First-principles data

formula, space group, case, theory, remark, calculated minimum direct band gap [eV], lab value
Ga₇AlP₃As₅, "Cm, no. 8", -, HSE06@PBE, -, 1.500, -
La3Sb5O12, I-43m, -, r2SCAN0, -, 5.204, -
Zr₃GeO₈, "Pmmm, no. 47", [010] axis strained uniaxially by +1%, DFT (r2SCAN), -, 1.893, -
MgZnO2, C2/m, -, HSE06@PBE, -, 4.057, "MgZnO2 (alloy, P63mc): band gap = 4.5 eV (film)"
TiSiS₄, "P-4m2, no. 115", -, HSEsol, -, 2.130, -
LiCuBr₂, -, "atomically thin sheet, uniaxial strain of -0.5% in the sheet plane, transverse to the shortest primitive vector", DFT-PBE, -, 2.316, -
PbZr3O4F6, Fm-3m, at 16 GPa, HSE06@PBE, -, 4.686, -
ZnTe, F-43m, -3% biaxial strain in the (110) plane, PBE0@PBE, -, 2.617, unstrained ZnTe (F-43m): band gap = 2.39 eV (2 K)
Sc₃Al₂InN₆, "C2/m, no. 12", fixed Sc₃Al₂GaN₆ cell, DFT (r2SCAN), -, 1.183, -
Mg₂HfTiO₆, "Fm-3m, no. 225", -, hybrid DFT (HSE06), -, 2.549, -
BaSr₂Sn₃O₉, "P4/mmm, no. 123", "+3% (001) biaxial strain, out-of-plane dimension fixed", HSE06@PBE, -, 2.825, -
K₂AgBi, "Cmcm, no. 63", "ε = +1.5% along [100], all other strain components zero", HSE06@PBE, -, 1.425, -
Y₃ScIn₂N₆, "Pmmm, no. 47", "+3% (001) biaxial strain, out-of-plane dimension fixed", hybrid DFT (HSE06), -, 1.003, -
karrooite (MgTi₂O₅), -, -, DFT-PBE, -, 2.853, band gap = 3.6 eV (298 K)
BAs, P63/mmc, +1.5% biaxial strain in the (0001) plane, r2SCAN+rVV10, doubtful: the gap is so narrow that the bands may be crossed or inverted, 0.223, "unstrained BAs (zinc blende, F-43m): smallest direct gap = 4.12 eV (300 K, spectroscopic ellipsometry)"
ordered In₀.₅Ga₀.₅Se, -, "atomically thin sheet, +2.25% in-plane biaxial strain", DFT (r2SCAN), -, 1.589, -